Simulation summary

- SnO2 (P3221): DFT-PBEsol volume 16.5 Å^3/atom; vs experiment: SnO2 (P42/mnm): volume 11.92 Å³/atom (diffraction)
- TiTaAlC (P$\bar{3}$m1), +3% isotropic strain within the (0001) plane: PET-OMat-S (machine-learned potential) volume 14.9 Å^3/atom
- Mg2SnGeN4 (Pc), +1% biaxial strain in the (001) plane: PET-OMat-S (machine-learned potential) volume 13.4 Å^3/atom
- W$_{2}$MoO$_{9}$ (P4/mmm), 2 GPa: DFT (LDA) volume 13.4 Å^3/atom